r²SCAN predicts that the (101̄0) surface of Mg₂FeGa₃ in No. 194 (13.5 Å film) (remark: doubtful) has a workfunction of 3.8 eV.

r2SCAN+D3(BJ)+SOC predicts that the Nᵢ⁰ defect in Nb₂MoRu in No. 225 (32-atom cell) has a near-Fermi-level density of states (DOS, window half-width ≈ 0.4 eV) of 0.454 states/eV per atom.

PET-OMat-S+D3(BJ) (machine-learned potential) gives the (112̄0) surface of ordered ZnSe₀.₆Te₀.₄ in No. 160 (8.2 Å film) a surface energy of 0.4 J m-2.

r2SCAN+rVV10 gives ordered Mg₀.₅Zn₀.₅GaAlO₄ in No. 44 (remark: doubtful: it includes the strain energy of another functional's geometry) an enthalpy of mixing ΔH_mix from the Imma end members MgGaAlO₄ and ZnGaAlO₄ of -1.283 meV atom⁻¹.

HISS gives lithium hexachlorohafnate in No. 148 (remark: doubtful) an electron effective mass m* of 2.60 m_e.

GGA-PBEsol gives the Pd_Co defect in FeCo₂Pt in No. 123 (1 in 16) a unit-cell parameter a of 3.645 Å, a unit-cell edge length c of 3.637 Å, an average distance from the dopant site to its 12 nearest neighbors of 2.626 Å and a relative change in volume per atom of 1.244 %.

N12-SX gives the (100) surface of CsAlH2 in Cmcm (5.9 Å film) an EA of 1.1 eV.

PET-MAD-S 1.6 (machine-learned potential) gives the (100) surface of TaNb₂Ge₂ in No. 127 (3.4 Å film) a surface energy of 2.4 J m-2.

GGA-PBEsol gives TiMnRuSn in No. 216 a near-Fermi-level density of states (DOS, window half-width ≈ 0.4 eV) of 0.801 states/eV per atom, a spin polarization near E_F of -71.59 % and a largest on-site spin moment of 1.103 Bohr magnetons.

r2SCAN+rVV10 predicts that the (100) surface of AlB₅N₆ in No. 5 (11.9 Å film) (remark: doubtful: it includes the strain energy of another functional's geometry) has a surface energy of 2.6 J m-2.

LDA gives SrRuP₂O₈ in No. 12 a computed largest E_g near the Fermi energy of 1.089 eV and a computed gap between the highest occupied and lowest unoccupied levels of 0.000 eV.

v2-sregTM gives WTaPt₂ in No. 12 a near-Fermi-level density of states (DOS, window half-width ≈ 0.4 eV) of 0.654 states/eV per atom.

LDA gives the Mo_W⁰ defect (8-fold site) in Ta₂W₃Mo₂ in No. 12 (28-atom cell, from the pure elements) (remark: doubtful: it includes the strain energy of another functional's geometry) a defect formation energy of 0.0 eV.

r²SCAN gives the V_O⁰ defect (10-fold site) in CaPuO₄ in No. 166 (24-atom cell, from the pure elements) a defect formation energy of -0.4 eV.

r²SCAN predicts that a neutral Pd vacancy (site 2 of 2) in PtPd4Cu3 in Pmma (32-atom cell) has a mean outward relaxation of the nearest neighbours around the defect of -0.045 Å and a maximum change in position of a host atom of 0.109 Å.

r²SCAN predicts that the Sb_Te defect (next to 1 Cd and 3 Zn) in ordered Cd₀.₅Zn₀.₅Te in No. 156 (1 in 18) has a unit-cell parameter a of 4.450 Å, a unit-cell edge length c of 7.401 Å, an average distance from the dopant site to its 4 nearest neighbors of 2.642 Å and a relative change in volume per atom of -0.341 %.

PET-OMat-S (machine-learned potential) gives a neutral As vacancy (5-fold site) in CsMgInAs2 in C2/m (30-atom cell, from the pure elements) a defect formation energy of 2.1 eV.

SG4 gives the (010) surface of La8CuSn2 in P-1 (6.4 Å film) a workfunction of 3.1 eV.

r²SCAN predicts that ordered Sn₀.₅Si₀.₅O₂ in No. 173 has an electron effective mass m* of 0.58 m_e.

PET-OMAD-S (machine-learned potential) gives Zr₆MoRh in No. 139 a volume per atom of 20 Å3/atom.

rVV10 predicts that a nanosheet of HgPtCl₆ in No. 12 (1 layer) has a valence band maximum below the vacuum level of 6.8 eV.

GGA-PBEsol gives Sc₄SbAs₃O₁₂ in No. 160 a computed bandgap energy of 3.8 eV.

HSE gives the Mo_P defect in copper selenophosphate in No. 121 (1 in 5) a computed largest E_g near the Fermi energy of 0.742 eV, a computed gap between the highest occupied and lowest unoccupied levels of 0.742 eV, a net spin magnetisation per cell of 1 Bohr magnetons and a largest on-site spin moment of 1.015 Bohr magnetons. Experimentally, undoped Cu3PSe4 (Pmn21) has a band gap of 1.4 eV (powder, 295 K, diffuse reflectance).

r²SCAN predicts that S substituting for P in LaTiPO in P4/nmm (1 in 8) has a near-Fermi-level density of states (DOS, window half-width ≈ 0.4 eV) of 0.462 states/eV per atom.

r2SCAN+SOC gives the (110) surface of fluorite-type radium difluoride (9.0 Å film) an EA of 0.6 eV.

HSE predicts that C substituting for Ge (next to 2 Ge and 2 Si) in Sn3Ge4Si5 in Pm (1 in 8) has a near-Fermi-level density of states (DOS, window half-width ≈ 0.4 eV) of 0.068 states/eV per atom.

HSE predicts that SiGe in Cmc21 has a computed largest E_g near the Fermi energy of 0.833 eV and a computed gap between the highest occupied and lowest unoccupied levels of 0.833 eV. Experiment gives Si0.5Ge0.5 (alloy, amorphous) an optical gap of 1.43 eV (film, hydrogenated a-Si,Ge:H, about 50 at.% Ge, magnetron sputtered, Tauc plot).

SevenNet-0+D3(BJ) (machine-learned potential) predicts that the N_As defect (next to 4 In) in ordered In₀.₆Ga₀.₄As₀.₄Sb₀.₆ in No. 160 (1 in 8) has a substitution energy E_sub of 1.5 eV.

HSE predicts that the V_Mg⁰ defect in ordered Mg₀.₅Cd₀.₅Te in No. 31 (32-atom cell, from the pure elements) (remark: doubtful: it includes the strain energy of another functional's geometry) has a defect formation energy of 4.6 eV.

r²SCAN gives the As_P⁰ defect (site 2 of 2) in La₆As₂P₃S in No. 12 (36-atom cell) a near-Fermi-level density of states (DOS, window half-width ≈ 0.4 eV) of 0.220 states/eV per atom.

r2SCAN+SOC predicts that the V_Pd⁰ defect (site 4 of 5) in Sc₃ZrPd₁₂ in No. 123 (32-atom cell) has a near-Fermi-level density of states (DOS, window half-width ≈ 0.4 eV) of 0.451 states/eV per atom.

HSE gives NiSn₂ in No. 225 a volume per atom of 20 Å3/atom.